Simulation summary

With r2SCAN meta-GGA, we obtain for fluorite-type lanthanum dihydride (space group Fm-3m) a highest Γ-point phonon frequency without LO–TO splitting of 962 cm⁻¹, a min. optical phonon freq. of 808 cm⁻¹ and a ν(H) for oscillation in unison with its own images of 886 cm⁻¹.
With r2SCAN meta-GGA, we obtain for LaNi2H5 (space group Cmm2) a highest Γ-point phonon frequency without LO–TO splitting of 1699 cm⁻¹, a min. optical phonon freq. of 97 cm⁻¹ and a ν(H) for oscillation in unison with its own images of 1169 cm⁻¹.
With r2SCAN meta-GGA, we obtain for NaWSbO6 (space group R3) a highest Γ-point phonon frequency without LO–TO splitting of 971 cm⁻¹, a dominant Raman peak position (120–400 cm⁻¹ window) of 208 cm⁻¹, a Raman efficiency of the most intense line between 120 and 400 cm⁻¹ of 560.3 10⁻⁹ per cm and steradian, a total Raman efficiency S_tot in the 120–400 cm⁻¹ window without LO lines of 592.3 10⁻⁹ per cm and steradian and an integrated intensity of the strongest Raman peak between 120 and 400 cm⁻¹ relative to the whole spectrum of 76 %.
With r2SCAN meta-GGA, we obtain for CaYPtSi3 (space group Imm2) a highest Γ-point phonon frequency without LO–TO splitting of 448 cm⁻¹, a min. optical phonon freq. of 97 cm⁻¹ and a partial-Hessian vibrational wavenumber of Ca (other atoms frozen) of 181 cm⁻¹.
With r²SCAN+rVV10, we obtain for orthorhombic lanthanum hydroxide carbonate (space group P2_12_12_1) a highest Γ-point phonon frequency without LO–TO splitting of 3586 cm⁻¹, a dominant Raman peak position (700–1400 cm⁻¹ window) of 1091 cm⁻¹, a Raman efficiency of the most intense line between 700 and 1400 cm⁻¹ of 31.6 10⁻⁹ per cm and steradian, a total Raman efficiency S_tot in the 700–1400 cm⁻¹ window without LO lines of 46.7 10⁻⁹ per cm and steradian and an integrated intensity of the strongest Raman peak between 700 and 1400 cm⁻¹ relative to the whole spectrum of 8 %.
With r²SCAN+rVV10, we obtain for K2ThI6 (space group P-31m) a highest Γ-point phonon frequency without LO–TO splitting of 144 cm⁻¹, a dominant Raman peak position (120–400 cm⁻¹ window) of 127 cm⁻¹, a Raman efficiency of the most intense line between 120 and 400 cm⁻¹ of 217.8 10⁻⁹ per cm and steradian, a total Raman efficiency S_tot in the 120–400 cm⁻¹ window without LO lines of 231.4 10⁻⁹ per cm and steradian and an integrated intensity of the strongest Raman peak between 120 and 400 cm⁻¹ relative to the whole spectrum of 29 %.
With r²SCAN+rVV10, we obtain for cesium tetrabromopalladate (Cs2PdBr4) (space group P4/mmm) a highest Γ-point phonon frequency without LO–TO splitting of 242 cm⁻¹, an absolute Raman efficiency of the dominant line at wavenumbers greater than 50 cm⁻¹ of 250.0 10⁻⁹ per cm and steradian, a total Raman scattering efficiency above 50 cm⁻¹ (excluding LO modes) of 680.6 10⁻⁹ per cm and steradian and a Raman peak area ratio A_strongest/A_total for non-LO modes above 50 cm⁻¹ of 37 %.
Calculations on ilmenite-type sodium metaniobate (space group R-3) with r2SCAN meta-GGA yield a highest Γ-point phonon frequency without LO–TO splitting of 795 cm⁻¹, a dominant Raman peak position (120–400 cm⁻¹ window) of 286 cm⁻¹, a Raman efficiency of the most intense line between 120 and 400 cm⁻¹ of 92.8 10⁻⁹ per cm and steradian, a total Raman efficiency S_tot in the 120–400 cm⁻¹ window without LO lines of 283.9 10⁻⁹ per cm and steradian and an integrated intensity of the strongest Raman peak between 120 and 400 cm⁻¹ relative to the whole spectrum of 10 %.
With r2SCAN meta-GGA, we obtain for TlMnTe2 (space group I-4m2) a highest Γ-point phonon frequency without LO–TO splitting of 224 cm⁻¹, a min. optical phonon freq. of 30 cm⁻¹ and a ν(Tl) for oscillation in unison with its own images of 27 cm⁻¹.
Calculations on sodium tetrahydroaluminate (NaAlH4) (space group I4_1/a) with r2SCAN meta-GGA yield a highest Γ-point phonon frequency without LO–TO splitting of 1815 cm⁻¹, a dominant Raman peak position (120–400 cm⁻¹ window) of 200 cm⁻¹, a Raman efficiency of the most intense line between 120 and 400 cm⁻¹ of 125.2 10⁻⁹ per cm and steradian, a total Raman efficiency S_tot in the 120–400 cm⁻¹ window without LO lines of 237.5 10⁻⁹ per cm and steradian and an integrated intensity of the strongest Raman peak between 120 and 400 cm⁻¹ relative to the whole spectrum of 10 %. Measurements on it find a highest zone-centre phonon of 1762 cm⁻¹ (Raman).
Calculations on tin(II) sulfate (SnSO4) (space group Pnma) with r2SCAN meta-GGA yield a highest Γ-point phonon frequency without LO–TO splitting of 1247 cm⁻¹, a dominant Raman peak position (120–400 cm⁻¹ window) of 260 cm⁻¹, a Raman efficiency of the most intense line between 120 and 400 cm⁻¹ of 113.9 10⁻⁹ per cm and steradian, a total Raman efficiency S_tot in the 120–400 cm⁻¹ window without LO lines of 201.5 10⁻⁹ per cm and steradian and an integrated intensity of the strongest Raman peak between 120 and 400 cm⁻¹ relative to the whole spectrum of 26 %.
Calculations on Li2NiIrH6 (space group Fm-3m) with r2SCAN meta-GGA yield a highest Γ-point phonon frequency without LO–TO splitting of 2097 cm⁻¹ and a min. optical phonon freq. of -54 cm⁻¹.
Calculations on Ti3Be2C2N2 (space group R-3m) with r2SCAN meta-GGA yield a highest Γ-point phonon frequency without LO–TO splitting of 769 cm⁻¹, a min. optical phonon freq. of 172 cm⁻¹ and a root mean square phonon frequency ω_rms of 488 cm⁻¹.
With r²SCAN+rVV10, we obtain for BaPb2Cl6 (space group P-62m) a highest Γ-point phonon frequency without LO–TO splitting of 238 cm⁻¹.
Calculations on KPbF3 (space group R3c) with r2SCAN meta-GGA yield a highest Γ-point phonon frequency without LO–TO splitting of 382 cm⁻¹, a dominant Raman peak position (120–400 cm⁻¹ window) of 142 cm⁻¹, a Raman efficiency of the most intense line between 120 and 400 cm⁻¹ of 47.5 10⁻⁹ per cm and steradian, a total Raman efficiency S_tot in the 120–400 cm⁻¹ window without LO lines of 187.3 10⁻⁹ per cm and steradian and an integrated intensity of the strongest Raman peak between 120 and 400 cm⁻¹ relative to the whole spectrum of 22 %.
Calculations on ordered Rb0.5K0.5N3 (space group P4/nbm) with r2SCAN meta-GGA yield a highest Γ-point phonon frequency without LO–TO splitting of 2118 cm⁻¹, a dominant Raman peak position (700–1400 cm⁻¹ window) of 1366 cm⁻¹, a Raman efficiency of the most intense line between 700 and 1400 cm⁻¹ of 62.7 10⁻⁹ per cm and steradian, a total Raman efficiency S_tot in the 700–1400 cm⁻¹ window without LO lines of 87.1 10⁻⁹ per cm and steradian and an integrated intensity of the strongest Raman peak between 700 and 1400 cm⁻¹ relative to the whole spectrum of 7 %.
With r²SCAN+rVV10, we obtain for SiCH2Cl2 (space group Cc) a highest Γ-point phonon frequency without LO–TO splitting of 3054 cm⁻¹, a dominant Raman peak position (120–400 cm⁻¹ window) of 251 cm⁻¹, a Raman efficiency of the most intense line between 120 and 400 cm⁻¹ of 28.0 10⁻⁹ per cm and steradian, a total Raman efficiency S_tot in the 120–400 cm⁻¹ window without LO lines of 137.8 10⁻⁹ per cm and steradian and an integrated intensity of the strongest Raman peak between 120 and 400 cm⁻¹ relative to the whole spectrum of 6 %.
With r2SCAN meta-GGA, we obtain for beta-strontium carbodiimide (space group R-3m) a highest Γ-point phonon frequency without LO–TO splitting of 2040 cm⁻¹, a wavenumber of the most intense infrared band in the 1800–2500 cm⁻¹ region of 2040 cm⁻¹, a fraction of the full-spectrum IR intensity in the strongest line between 1800 and 2500 cm⁻¹ of 81 %, a band strength A of the most intense infrared absorption within 1800–2500 cm⁻¹ of 3340 km/mol per formula unit and a summed intensity of all IR-active modes within 1800–2500 cm⁻¹ per unit volume of 48.56 km/mol per Å³.
With r2SCAN meta-GGA, we obtain for LuHg8Ga (space group R-3m) a highest Γ-point phonon frequency without LO–TO splitting of 102 cm⁻¹ and a min. optical phonon freq. of -11 cm⁻¹.
Calculations on GdFe2H6 (space group F-43m) with r2SCAN meta-GGA yield a highest Γ-point phonon frequency without LO–TO splitting of 1796 cm⁻¹ and a min. optical phonon freq. of -305 cm⁻¹.
Calculations on LiNbSi2 (space group I4/mmm) with r2SCAN meta-GGA yield a highest Γ-point phonon frequency without LO–TO splitting of 532 cm⁻¹, a min. optical phonon freq. of 165 cm⁻¹ and a root mean square phonon frequency ω_rms of 303 cm⁻¹.
With r2SCAN meta-GGA, we obtain for NaNbWO6 (space group R3) a highest Γ-point phonon frequency without LO–TO splitting of 997 cm⁻¹, a dominant Raman peak position (120–400 cm⁻¹ window) of 220 cm⁻¹, a Raman efficiency of the most intense line between 120 and 400 cm⁻¹ of 2431.1 10⁻⁹ per cm and steradian, a total Raman efficiency S_tot in the 120–400 cm⁻¹ window without LO lines of 7697.3 10⁻⁹ per cm and steradian and an integrated intensity of the strongest Raman peak between 120 and 400 cm⁻¹ relative to the whole spectrum of 18 %.
With r2SCAN meta-GGA, we obtain for RbAgF6 (space group R-3) a highest Γ-point phonon frequency without LO–TO splitting of 627 cm⁻¹, a ν (strongest Raman line) of 546 cm⁻¹, an absolute Raman efficiency of the dominant line at wavenumbers greater than 50 cm⁻¹ of 799.9 10⁻⁹ per cm and steradian, a total Raman scattering efficiency above 50 cm⁻¹ (excluding LO modes) of 1753.9 10⁻⁹ per cm and steradian and a Raman peak area ratio A_strongest/A_total for non-LO modes above 50 cm⁻¹ of 46 %.
With r²SCAN+rVV10, we obtain for AlI2Br (space group Cmc2_1) a highest Γ-point phonon frequency without LO–TO splitting of 410 cm⁻¹, a dominant Raman peak position (120–400 cm⁻¹ window) of 155 cm⁻¹, a Raman efficiency of the most intense line between 120 and 400 cm⁻¹ of 433.9 10⁻⁹ per cm and steradian, a total Raman efficiency S_tot in the 120–400 cm⁻¹ window without LO lines of 504.3 10⁻⁹ per cm and steradian and an integrated intensity of the strongest Raman peak between 120 and 400 cm⁻¹ relative to the whole spectrum of 42 %.